Simulation summary

formula  symmetry  experimental value  functional  volume [Å³ per atom]
Li4GeO4  Cmcm, orthorhombic  volume 9.60 Å³/atom (diffraction)  PBE  9.9
Mg3Cd3Zn6Se8S4  Cm, monoclinic  -  PBEsol  23.6
SnGe2S2O4  P1, triclinic  -  PBE  18.7
Al6P4SbAs  Cm, monoclinic  -  PET-MAD-S 1.6 (machine-learned potential)  22.3
monoclinic HfO2  P21/c, monoclinic  volume 11.53 Å³/atom (diffraction)  optB88-vdW  11.4
GeSiN2O  P21, monoclinic  -  PBEsol  12.9
CdMgS2  P3m1  -  PBEsol  23.7
CuNi11Al4  Pm-3m, cubic  -  r2SCAN  11.1
Mn2FeCoNi12  I4/mmm, tetragonal  -  MEAM (force field)  11.2
monoclinic Ga2O3  -  volume 10.44 Å³/atom (273 K, diffraction)  MACE-MPA-0 (machine-learned potential)  10.9
FeS  P4/nmm, tetragonal  volume 17.03 Å³/atom (298 K, diffraction)  LDA  15.2
AlGa3P2As2  Fmm2, orthorhombic  -  LDA  21.0